| compound | space group | case | measured | theory | calculated minimum vertical band gap [eV] |
|---|---|---|---|---|---|
| TlSe-type TlS | - | - | TlS (TlS II, α-NaFeO2 type, R-3m): optical gap = 1.0 eV (298 K, high-pressure phase retained at ambient pressure, uncertainty 0.1 eV, optical absorption) | LDA | 0.778 |
| HgPbBaO2Br2 | Cm | (010) facet, 10.3 Å thick film | - | HISS+SOC | 4.084 |
| LaSbO4 | I4_1/a | (001) facet, 5.8 Å thick film | - | HSE06 | 4.668 |
| La3NPSb | P2_1/m | (010) facet, 12.9 Å thick film | - | HSE06 | 0.836 |
| V2Ba2O7 | C2/m | - | V2Ba2O7 (P-1): band gap = 3.09 eV (powder, UV-visible absorption edge) | HSE06 | 5.160 |
| CdI2 | P-3m1 | two-dimensional crystal, 4L | CdI2 (P63mc): smallest direct gap = 3.8 eV (at an unstated temperature, by optical reflectivity, on a single crystal) | HSE06+D3 | 3.490 |
| NbK2FrO4 | I-42m | (100) facet, 16.2 Å thick film | - | HSE06 | 4.304 |
| Cd3SSe2 | P6_3mc | (10-10) facet, 11.0 Å thick film | - | LDA | 1.065 |